Calculations on KGdF4 in P4/mmm with r2SCAN yield a formation enthalpy of -3.95 eV per atom.
In the lab, MnI2 (hexagonal, P-3m1) shows a density of 5.04 g/cm³ (298 K). With r2SCAN+U+rVV10, we obtain for manganese(II) iodide in P4₂/nmc, No. 137 a D_calc of 4.41 g/cc and a formation energy ΔEcp relative to the most competing phases of 57 meV atom⁻¹.
Calculations on LiYTiO4 in Pbcm with HSE06 yield a theoretical minimum direct energy gap of 4.00 eV.
Calculations on CdNaKTe₂ in Cccm, No. 66 with r2SCAN yield a formation enthalpy of -0.96 eV per atom.
With r2SCAN, we obtain for Li2NiTiO4 in I-4m2 a mean atomic volume of 8.6 Å^3/atom.
Calculations on corundum-type lutetium sulfide with r2SCAN+rVV10 yield a net magnetic moment μ of 0.00 μB per atom.
Measurements on Eu2SiS4 (monoclinic, P21/m) find a density of 4.561 g/cm³ (single crystal, calculated from X-ray cell). With PBE, we obtain for europium thiosilicate in Fddd, No. 70 a D_calc of 4.15 g/cc, a formation energy ΔEcp relative to the most competing phases of 36 meV atom⁻¹, an E_coh of 4.46 eV per atom and a density of states at the Fermi level of 0.09 per eV per atom.
Calculations on LaPt3S4 in Pm-3n with r2SCAN yield a formation enthalpy of -1.08 eV per atom.
With r2SCAN+U, we obtain for RuNiOF₆ in Cm, No. 8 a D_calc of 3.84 g/cc and a formation energy ΔEcp relative to the most competing phases of 55 meV atom⁻¹.
Calculations on BAsO3 in Pbcm with a learned potential, which relaxed it where DFT didn't yield a relaxed volume (MLIP only) of 12.29 Å^3/atom, an energy of formation from structural optimisation using only a machine-learning force field of -1.959 eV per atom and a MLIP hull distance at the MLIP-optimized geometry of 75 meV atom⁻¹.
With r2SCAN, we obtain for Na₂MnSO₄F₂ in P1̄, No. 2 a theoretical E_gap of 3.28 eV.
With r2SCAN+U+rVV10, we obtain for Li2Si2O5 in Ccc2 a net magnetic moment μ of 0.00 μB per atom.
With r2SCAN, we obtain for ZnAu₂Y in Fm3̄m, No. 225 a formation enthalpy of -0.66 eV per atom.
With r2SCAN, we obtain for NaLi2N in P63/mmc a formation enthalpy of -0.09 eV per atom.
With BEEF-vdW against the same structure, we obtain for HfNI in R-3m (compare: structure) an energy above the lower-energy structure in the trial report (BEEF-vdW) of 70 meV atom⁻¹.
With PBE, we obtain for manganese pyroarsenate in C2, No. 5 a D_calc of 4.32 g/cc, a formation energy ΔEcp relative to the most competing phases of 160 meV atom⁻¹ and an E_coh of 4.54 eV per atom.
Calculations on RhLaSr₈ in R3̄m, No. 166 with PBE yield a D_calc of 3.10 g/cc, a formation energy ΔEcp relative to the most competing phases of 46 meV atom⁻¹, an E_coh of 2.38 eV per atom and a density of states at the Fermi level of 1.39 per eV per atom.
Calculations on wurtzite aluminum arsenide with HSEsol yield a net magnetic moment μ of 0.00 μB per atom.
With a learned potential, which relaxed it where DFT didn't, we obtain for Sr2ReO5 in C2/m a relaxed volume (MLIP only) of 14.62 Å^3/atom, an energy of formation from structural optimisation using only a machine-learning force field of -2.523 eV per atom and a MLIP hull distance at the MLIP-optimized geometry of 59 meV atom⁻¹.
With HSE06, we obtain for PtCaO₃ in P6₃22, No. 182 a theoretical E_gap of 3.86 eV.
Calculations on CdLuRbF₆ in P3̄, No. 147 with r2SCAN yield a mean atomic volume of 14.3 Å^3/atom.
With r2SCAN+U, we obtain for FeBaO₂ in I4/mmm, No. 139 a net magnetic moment μ of 0.00 μB per atom.
With r2SCAN, we obtain for Ga₉La₄Ge in Amm2, No. 38 a D_calc of 6.68 g/cc, a formation energy ΔEcp relative to the most competing phases of 1 meV atom⁻¹ and a density of states at the Fermi level of 0.25 per eV per atom.
With r2SCAN+U, we obtain for Ba2CoO3 in Cmcm a formation enthalpy of -2.19 eV per atom.
Calculations on Mo₃Zn₂O₈ in R3m, No. 160 (without spin polarization) with r2SCAN yield a D_calc of 6.14 g/cc and an E_coh of 5.16 eV per atom.
With r2SCAN+U, we obtain for U₄Li₂O₁₃ in I4/mmm, No. 139 a net magnetic moment μ of 0.00 μB per atom.
In experiments on CuSe2Cl (P21/c), the band gap is 1.45 eV. Calculations on CuSe₂Cl in P2₁/c, No. 14 with HSE06 yield a theoretical E_gap of 1.54 eV.
Calculations on PbN₂S₂ in P2₁2₁2₁, No. 19 with r2SCAN+rVV10 yield a theoretical E_gap of 1.17 eV.
With r2SCAN+rVV10, we obtain for lithium indium chloride in C2, No. 5 a theoretical minimum direct energy gap of 4.23 eV.
With PBE, we obtain for SrLaRh in P-3m1 a theoretical E_gap of 0.00 eV.
With r2SCAN, we obtain for ReMn₂N₃ in P6₃/mmc, No. 194 a D_calc of 8.87 g/cc, an E_coh of 5.12 eV per atom and a density of states at the Fermi level of 0.08 per eV per atom.
With r2SCAN, we obtain for Sc₂HgF₈ in C2/m, No. 12 a formation enthalpy of -3.48 eV per atom.